Computed values

1. Tl$_2$Hg$_3$Se$_4$ (C2/c, No. 15): r²SCAN+rVV10 total (electronic + ionic) dielectric constant 22.5
2. molybdenum disulfide (P6$_3$/mmc, No. 194): HSE06+D3 mean atomic volume 16.6 Å3/atom [experiment: volume 17.86 Å³/atom (diffraction)]